DFT results

- Cs6Pd3C4 in R-3, (02-21) surface: r2SCAN meta-GGA (remark: perhaps lowered by a distortion) surface formation energy 0.37 J/m²
- monoclinic Li3Fe5O8 in No. 11: r²SCAN+U E_f -1.80 eV per atom
- cubic KPt4Ge12 in No. 204: r2SCAN meta-GGA calculated bandgap energy 0.00 eV
- monoclinic Mg3Sc6Hf2Te16 in No. 12: r²SCAN+rVV10 density ρ 5.74 g/cm^3, decomposition energy (negative if stable) 6 meV per atom, E_coh 4.36 eV per atom
- tetragonal Ag2PbMgS4 in No. 82: r²SCAN+rVV10 net magnetization 0.00 μB/atom
- cubic LiAuIn2 in No. 225, (110) face: r²SCAN+rVV10 (remark: perhaps lowered by a distortion) surface formation energy 0.57 J/m²
- trigonal BaSi2 in No. 164: r²SCAN+rVV10 volume per atom 25.2 Å3/atom; vs lab value: volume = 25.20 Å³/atom (diffraction)
- orthorhombic Ba2TiO4 in No. 42: HSE06 hybrid DFT calculated bandgap energy 3.75 eV